Calculated properties

With PBEsol, we obtain for tetragonal lanthanum orthotantalate [I41/a, #88] (at 15 GPa) an atomic volume of 12 Å^3/atom. Experimentally, LaTaO4 (Cmc21) at ambient pressure has a volume of 13.61 Å³/atom (diffraction).